Calculations on InSeO₃F (P2₁/m, No. 11) with r2SCAN+D3(BJ)-ATM yield a formation energy from the elements of -1.57 eV/atom.

Calculations on ScMgAlO4 (R3m) with r2SCAN+rVV10 yield a calculated smallest direct gap of 5.086 eV.

Calculations on CdHg₅S₂Se₄ (P1, No. 1) with r2SCAN yield a maximum zone-centre vibrational frequency of the computational cell of 262.8 cm⁻¹ and a mixing energy relative to Cd₃SSe₂ and Hg₃SSe₂ in the Cc structure of 0.236 meV/atom.

With r2SCAN, we obtain for RhSbSe (P213) a lattice parameter along the a axis of 6.224 angstrom, a D_calc of 8.366 g/cm³ and a mean nearest-neighbour distance of 2.579 angstrom. Measurements on it find a = 6.176 Å (pyrite type, 298 K, ordered) and a density of 8.56 g/cm³ (pyrite type, 298 K, ordered, X-ray density).

Calculations on Al₇P₄SbAs₂ (P1, No. 1) with PBEsol yield a compression modulus of 77 GPa.

With PBEsol, we obtain for BaP (P6̄2m, No. 189) a lowest zone-center optical phonon frequency (negative if imaginary) of 68.69 cm⁻¹, a lattice thermal conductivity at 300 K, averaged over x, y and z of 1.950 W m-1 K-1, an in-plane (⊥ c) lattice thermal conductivity at 300 K of 1.980 W m-1 K-1, a c-axis lattice thermal conductivity at 300 K of 1.891 W m-1 K-1 and an average κL at 300 K (isotopically pure) of 1.954 W m-1 K-1.

Calculations on V₂S (P4/nmm, No. 129) with LDA (VWN) yield an electronic density of states near the Fermi level (within about 0.2 eV) of 0.738 states/eV per atom.

With HSE06+D3(BJ), we obtain for Zr3MoS4Se2Te2 (P1) a magnetization M of 0.17 Bohr magnetons per atom.

Calculations on Co₃Al₂Ge₂ (Immm, No. 71) (biaxial ε∥ = +0.5%, (100) plane) with PBEsol yield an electronic density of states near the Fermi level (within about 0.2 eV) of 0.465 states/eV per atom, an E_strain of 0.513 meV/atom and an average in-plane stress (tensile positive) of 1.429 GPa.

Calculations on BeSe (P4/nmm, No. 129) (uniaxial [100] strain of +1%) with r2SCAN+D3(BJ) yield a lowest zone-center optical phonon frequency (negative if imaginary) of 137.1 cm⁻¹.

Calculations on In₅AlP₄As₂ (P3m1, No. 156) with r2SCAN yield an average electron effective mass of 0.08 m0.

With r2SCAN, we obtain for CuAg (Fd-3m) a room-temperature resistivity of 3.1 μΩ·cm.

Calculations on YGaF₆ (R3̄, No. 148) with r2SCAN (remark: without LO-TO splitting) yield a highest Γ-point phonon frequency of 626 cm⁻¹.

With PBEsol, we obtain for NaAg₂ScCl₆ (R3̄, No. 148) (uniaxial [11̄00] strain of -1%) (remark: without LO-TO splitting) a highest Γ-point phonon frequency of 282 cm⁻¹.

With PET-MAD-S 1.6 (machine-learned potential), we obtain for Ir7Al (Fm-3m) a formation energy from the elements of -0.20 eV/atom.

With r2SCAN, we obtain for NaLiCdTiO4 (I-4) (-1.5% biaxial strain in the (001) plane) an E_strain of 0.878 meV/atom and an average in-plane stress (tensile positive) of -0.724 GPa.

Calculations on MgHfO₃ (Cmcm, No. 63) with MACE-MPA-0 (machine-learned potential) yield a formation energy from the elements of -3.17 eV/atom.

With r2SCAN+D3(BJ), we obtain for CaHe2TiF6 (Fm-3m) a lowest zone-center optical phonon frequency (negative if imaginary) of 42.41 cm⁻¹, a mean clamped-ion dielectric constant of 2.096, a polarization-averaged long-wavelength refractive index of 1.448 and an optical anisotropy Δn (ne − no) of 0.000.

Calculations on BeZn₃S₂Se₂ (Pm, No. 6) with PBEsol yield a directionally averaged hole effective mass (harmonic mean) of 0.368 m0, a GH of 34.81 GPa, a Young's modulus (Voigt–Reuss–Hill average) of 90.12 GPa, a Poisson's ratio (Hill) of 0.295 and an isotropic aggregate VP of 5.111 km s⁻¹.

Calculations on LiScRhAs (F4̄3m, No. 216) with MS2 yield a calculated band-gap energy of 0.40 eV.

Calculations on ScBiSb2Se2Te4 (Pm) with mTASK yield an average electron effective mass of 0.30 m0.

With vdW-DF3-opt2, we obtain for CsYMgSe3 (Cmcm) an average electron effective mass of 0.56 m0.

Calculations on KS (Immm, No. 71) with mBJ yield a calculated band-gap energy of 3.35 eV.

Calculations on Cs2Rb2BeP2 (R-3m) with BEEF-vdW yield a volume of 40.3 Å3/atom.

Calculations on Ca2Zn3CdSe4Te2 (P1) with MS-B86bl yield a directionally averaged hole effective mass (harmonic mean) of 0.336 m0.

Calculations on Al4P3Sb (Amm2) (-2.4% uniaxial strain along [100]) with PET-OMAD-S (machine-learned potential) yield a volume of 22.1 Å3/atom.

With LDA, we obtain for MgZrFe₄ (F4̄3m, No. 216) an electronic density of states near the Fermi level (within about 0.2 eV) of 0.892 states/eV per atom, a spin polarization near the Fermi level of 8.89 % and a max. atomic spin moment ms of 1.599 μB.

Calculations on BeZn₃Se₂Te₂ (Pmm2, No. 25) (at 4.5 gigapascals) with LDA yield a calculated smallest direct gap of 1.473 eV.

Calculations on ZrHfSe₂Te₂ (P2/m, No. 10) with vdW-DF3-opt2 yield an electronic density of states near the Fermi level (within about 0.2 eV) of 0.165 states/eV per atom.

Calculations on cubic inverse perovskite Ca₃GeO (at 4 gigapascals) with r2SCAN yield a volume of 19.7 Å3/atom. In experiments on Ca3GeO (Pm-3m) at ambient pressure, the volume is 21.14 Å³/atom (diffraction).

With HSE06+BSE, we obtain for RbAuF₆ (R3̄, No. 148) a binding energy of the lowest Q = 0 exciton of 4.303 eV and an optical gap (lowest bright exciton) of 3.094 eV.

Calculations on La₂RhAu (Amm2, No. 38) with HSE06 yield a calculated band-gap energy of 0.00 eV.